Q: What does HSE06 give for ordered In₁.₅Al₀.₅O₃ in No. 187 (uniaxial ε_[112̄0] = +1.6%, ε⊥ = 0)?
A: The mean distance to the nearest neighbour is 2.025 Å, the shortest distance from Al to its first shell of neighbours is 1.835 Å and the longest distance from Al to its first shell of neighbours is 1.994 Å.

Task: estimate the r²SCAN+D3(BJ)-ATM result for Sc₃Cu₂Zn in No. 123 (uniaxial strain ε = +1% along [110]).
Answer: volume 17.3 Å³ per atom

Task: estimate the HSE06 result for NbMo2 in Cmmm.
Answer: density of states within about 0.2 eV of the Fermi level 0.427 states/eV per atom

Task: estimate the r2SCAN result for Sc₂NiIn in No. 123.
Answer: lattice constant a 3.233 Å, lattice constant c 7.250 Å, density 5.773 g/cm³ and mean distance to the nearest neighbour 2.834 Å

Task: estimate the r2SCAN result for ordered Cs₀.₂K₀.₈H in No. 12 (-0.5% biaxial strain parallel to (001)).
Answer: lowest optical phonon at the zone centre (negative if imaginary) 45.47 cm⁻¹, mean electronic relative permittivity 2.675 and long-wavelength refractive index (mean over directions) 1.635

Q: What does PBEsol give for diiron silicide (Fe₂Si) in No. 164 (-0.5% biaxial strain parallel to (0001))?
A: The lowest optical phonon at the zone centre (negative if imaginary) is 228.8 cm⁻¹.

Q: What does rev-vdW-DF2 give for In₂Ga₄P₃Bi₃ in No. 156?
A: The density of states within about 0.4 eV of the Fermi level is 0.154 states/eV per atom.

Q: What does HLE16 give for FrLuTe₂ in No. 194?
A: The mean electronic relative permittivity is 5.017, the long-wavelength refractive index (mean over directions) is 2.240 and the birefringence (extraordinary less ordinary index) is -0.201.

Task: estimate the HSE06 result for Ba₃La in No. 225 (remark: without LO-TO splitting).
Answer: highest zone-center phonon frequency 78 cm⁻¹

Task: estimate the PET-OMAD-S (machine-learned potential) result for Na₂BeS₂ in No. 72.
Answer: bulk modulus 39 GPa

Q: What does evGW@r²SCAN give for magnesium metasilicate (MgSiO₃) in No. 155?
A: The theoretical band gap is 8.95 eV.
Measurements on MgSiO3 (enstatite, Pbca) find a band gap of 8.8 eV (300 K, normal-incidence specular reflectance).

Q: What does optB88-vdW give for Y2ZnAl3 in P3m1?
A: The theoretical band gap is 0.00 eV.

Task: estimate the r²SCAN+D3(BJ) result for LuAgSSe in No. 166 (-3% biaxial strain parallel to (112̄0)).
Answer: energy relative to the unstrained cell 8.463 meV/atom and mean in-plane stress, positive in tension -2.095 GPa

Task: estimate the PET-OMat-S (machine-learned potential) result for V₃Mo₅ in No. 123 (remark: without LO-TO splitting).
Answer: highest zone-center phonon frequency 294 cm⁻¹

Task: estimate the vdW-DF3-opt2 result for wurtzite boron phosphide in No. 186 (uniaxial strain ε = +1.6% along [112̄0]).
Answer: volume 11.8 Å³ per atom
When unstrained BP (F-43m) is measured, the volume is 11.68 Å³/atom (diffraction).

Q: What does TM give for AgInSn in No. 26?
A: The density of states within about 0.4 eV of the Fermi level is 0.387 states/eV per atom.

Q: What does r²SCAN+rVV10 give for Al₂Ga₂PAs₂Sb in No. 1?
A: The volume is 23.4 Å³ per atom.

Q: What does PET-OMAD-S (machine-learned potential) give for CaAl2P2 in R-3m?
A: The bulk modulus is 68 GPa.

Task: estimate the optB88-vdW result for Au5Cu in P4/mmm.
Answer: density of states within about 0.2 eV of the Fermi level 0.279 states/eV per atom

Q: What does MACE-MPA-0 (machine-learned potential) give for TiMn2Ga in Fm-3m?
A: The lowest optical phonon at the zone centre (negative if imaginary) is 202.2 cm⁻¹.

Q: What does PBEsol give for Sc2Te3 in P21/m?
A: The lowest optical phonon at the zone centre (negative if imaginary) is 54.34 cm⁻¹.

Q: What does GW (G₀W₀@r²SCAN) give for BaSrC4 in P-1?
A: The theoretical band gap is 4.22 eV.

Q: What does HSE06 give for Ta₃Ti₃CN₂ in No. 156?
A: The theoretical band gap is 0.00 eV.

Task: estimate the r2SCAN result for La2Ti4Pd3Rh in Amm2.
Answer: mean distance from Pd to its 5 nearest neighbours 2.602 Å

Q: What does r2SCAN give for AlGeP in No. 156?
A: The volume is 21.4 Å³ per atom.

Task: estimate the mBEEF result for pyrite-type iridium oxide.
Answer: density of states within about 0.4 eV of the Fermi level 0.614 states/eV per atom

Q: What does optB88-vdW give for NaAgAlF₆ in No. 5?
A: The density of states within about 0.2 eV of the Fermi level is 0.817 states/eV per atom.

Task: estimate the PBEsol result for Be₃Zn₃Se₅Te in No. 156.
Answer: theoretical band gap 0.89 eV

Q: What does rigid-ion Morse (force field) give for t-zirconia (under an applied pressure of 20 GPa) (remark: doubtful)?
A: The volume is 10.4 Å³ per atom.
Measurements on ZrO2 (P42/nmc) at ambient pressure find a volume of 11.16 Å³/atom (diffraction).

Q: What does HSE06 give for NaAgYInI₆ in No. 146 (-1% biaxial strain parallel to (0001))?
A: The volume is 40.3 Å³ per atom.

Task: estimate the AM05 result for AgCdHgGaTe4 in I-4.
Answer: volume 32.4 Å³ per atom

Q: What does r2SCAN give for Li2GeSiS4 in Fmm2?
A: The formation energy is -0.94 eV per atom.